epsilon-Ti2N (P42/mnm), -1.5% uniaxial strain along [001] by HSE06 -> V/N 12 A^3/atom; vs experimental value: unstrained Ti2N (P42/mnm): volume 12.37 Å³/atom (diffraction)
Co5Pd4Ni (P3m1, no. 156), +1% uniaxial strain along [1-100] by r2SCAN -> net spin moment 1.2 μB per atom
Cd5MgTe5S (Cm) by PET-OMat-S+D3(BJ) (machine-learned potential) (remark: without LO-TO splitting) -> highest Γ-point phonon frequency 265 cm-1
CsKTeSe (P3m1), +2.4% uniaxial strain along [11-20] by r2SCAN -> hole eff. mass (directional harmonic avg.) 1.761 mₑ, strain energy per atom 1.166 meV/atom, uniaxial stress (+ tensile, − compressive) 0.363 GPa
famatinite Cu3SbS4 (I-42m, no. 121), +0.5% uniaxial strain along [001] by r2SCAN -> average DOS within approximately ±0.2 eV of the Fermi level 0.141 states/eV per atom, strain energy per atom 0.064 meV/atom, uniaxial stress (+ tensile, − compressive) 0.238 GPa
Ge2SnSiO8 (Pmmm), -1% uniaxial strain along [001] by r2SCAN -> unit cell dimension a 2.925 Å, lattice parameter b 6.243 Å, lattice parameter c 6.297 Å, density ρ 6.065 g/cc, mean nearest-neighbor separation 1.856 Å, shortest O nearest-neighbour distance 1.747 Å
TlIBr6 (R-3m, no. 166) by WC -> V/N 37 A^3/atom
Ta2W2Ru (I4/mmm, no. 139) by optB88-vdW -> average DOS within approximately ±0.2 eV of the Fermi level 0.786 states/eV per atom
UGa (Cmmm, no. 65), started as Cmmm by LDA (VWN) (remark: doubtful) -> net spin moment 0.0 μB per atom
Sb (Pm-3m) by PBEsol+D3(BJ) -> average DOS within approximately ±0.2 eV of the Fermi level 0.472 states/eV per atom, avg. Fermi velocity vF 16.05 10⁵ m/s
TiPdAu6 (C2/m, no. 12) by SevenNet-0 (machine-learned potential) -> V/N 17 A^3/atom
NaLaIn2I6 (R3, no. 146) by SCAN (remark: doubtful: it includes the strain energy of another functional's geometry) -> ΔEf -1.3 eV atom⁻¹
VS2 (Pa-3), spins parallel by TASK -> maximum site-projected spin moment 2.475 μ_B
MgSc2TiO (P4/mmm, no. 123), on the lattice of MgSc2ZrO by PBEsol+DMFT -> largest screened d-shell local moment in the paramagnetic phase 0.740 μ_B, instantaneous d-shell moment (maximum over sites) 1.847 μ_B, quasiparticle mass enhancement 1.528
MgCu2HfSe4 (I-4, no. 82) by HSE06 -> computed Eg^dir 2.882 eV
BiTaS4 (P2/m) by rVV10 -> shear modulus (VRH average) 23.77 GPa, polycrystalline Young's modulus (Hill) 58.72 GPa, νH 0.235